Calculated properties

| Crystal | Symmetry | Method | Computed least direct gap [eV] | experimental value |
|---|---|---|---|---|
| FHg | I4/mmm | hybrid DFT (HSE06) | 3.88 | - |
| EuLiPSe4 | Ama2 | r²SCANh | 1.01 | optical gap = 2.0 eV (at an unstated temperature) |